Q: What does r2SCAN+SOC give for In on the Pt site (In_Pt) in L12 Pt3Sn (1 out of 24) (remark: doubtful: it includes the strain energy of another functional's geometry)?
A: The substitution energy is 0.8 eV.

Q: What does r2SCAN+SOC give for a neutral Sr monovacancy (V_Sr) (site 3 of 7) in BaSr15 (P4/mmm) (periodic cell with 32 atoms)?
A: The density of states within about 0.4 eV of the Fermi level is 1.291 states/eV per atom.

Q: What does BEEF-vdW give for the (001) W4Mo3 surface (C2/m) (10.4 Å thick layer) (remark: doubtful: it includes the strain energy of another functional's geometry)?
A: The surface energy is 3.9 J/m².

Q: What does r2SCAN+D3(BJ)+SOC give for a neutral vanadium monovacancy (v_V) (8-fold site) in V6Mo5Ir (Immm) (24-atom supercell, referenced to the pure elements) (remark: doubtful: it includes the strain energy of another functional's geometry)?
A: The formation energy is 4.1 eV.

Task: estimate the HSEsol result for an isolated sheet of Bi2Sb4SeTe8 (Cm) (1L nanosheet).
Answer: computed band gap 1.1 eV

Q: What does r2SCAN give for the (100) BaAg2SiS2Te2 surface (C2) (17.8 Å thick layer) (remark: doubtful: the cells may differ in a second way, such as a distortion that only some of them made, so their differences needn't come from the stated change)?
A: The computed band gap is 1.4 eV.

Q: What does HSE06 give for the (11-20) BaSbAs surface (P3m1) (9.6 Å thick layer)?
A: The work function is 3.5 eV.

Task: estimate the r2SCAN+rVV10 result for a sheet of MnS2 (P-3m1) (3 layers).
Answer: electron affinity 5.6 eV

Q: What does HISS give for CuSiAsS (R3m)?
A: The electron effective mass is 0.26 electron masses.

Q: What does HSE06 give for Cd on the In site (Cd_In) in Mg7In2Ga2 (C2/m) (1 out of 6)?
A: The density of states within about 0.4 eV of the Fermi level is 0.309 states/eV per atom.

Task: estimate the vdW-DF2 result for Tl2Te3 (C2/m).
Answer: computed gap between filled and empty levels 0.144 eV

Q: What does HSE06 give for CsCuCdSe2 (Cmme)?
A: The computed band gap is 2.7 eV.

In experiments on YNbO4 (C2/c), the band gap is 4.55 eV (monoclinic fergusonite, powder, UV-vis diffuse reflectance).
Q: What does SCAN0 give for fergusonite YNbO4 (C2/c)?
A: The computed widest gap near the Fermi level is 6.325 eV and the computed gap between filled and empty levels is 6.325 eV.

Q: What does PBEsol give for Y on the Mg site (Y_Mg) in MgAl2O4 spinel (Fd-3m) (1 out of 8)?
A: The lattice constant a is 8.186 Å, the mean distance from the doped site to its 4 nearest neighbours is 2.081 Å and the change in volume per atom is 2.983 %.

Q: What does r2SCAN give for Co substituting for In in AgInSe2 (R-3m) (1 in 7)?
A: The lattice constant a is 3.910 Å, the lattice constant c is 19.87 Å, the mean distance from the doped site to its 6 nearest neighbours is 2.463 Å and the change in volume per atom is -2.847 %.

Task: estimate the SG4 result for the (11-20) ZnGaAsS surface (R3m) (5.9 Å thick layer).
Answer: ionization energy 5.4 eV

Task: estimate the HSE06 result for V2ZnN (P63/mmc) (remark: doubtful: it includes the strain energy of another functional's geometry).
Answer: formation energy -0.7 eV per atom

Q: What does PET-OMAD-S (machine-learned potential) give for Si substituting for Ge in LaYGeSe (R3m) (1 in 7)?
A: The substitution energy is 0.4 eV.

Q: What does rev-vdW-DF2 give for ZrTi3Pd12 (P-3m1)?
A: The density of states within about 0.4 eV of the Fermi level is 0.535 states/eV per atom.

Q: What does MVS give for the (110) Mg2LaPd surface (Cmcm) (11.9 Å thick layer)?
A: The computed band gap is 0.0 eV.

Q: What does r2SCAN give for Cd on the Ga site (Cd_Ga) (next to 8 Ta) in Ta6Ga5 (P63/mmc) (1 out of 20)?
A: The lattice constant a is 8.907 Å, the lattice constant c is 5.466 Å, the mean distance from the doped site to its 8 nearest neighbours is 2.847 Å and the change in volume per atom is 0.720 %.

Task: estimate the PBEsol result for the (010) BeZn2S3 surface (Imm2) (5.5 Å thick layer).
Answer: ionization energy 5.9 eV

Task: estimate the r2SCAN result for the (100) ScFeSi surface (P4/nmm) (5.8 Å thick layer).
Answer: work function 4.1 eV

Task: estimate the HSE12s result for the (11-20) surface of RaPbTeO6 (P312) (8.3 Å film).
Answer: computed smallest direct gap 3.375 eV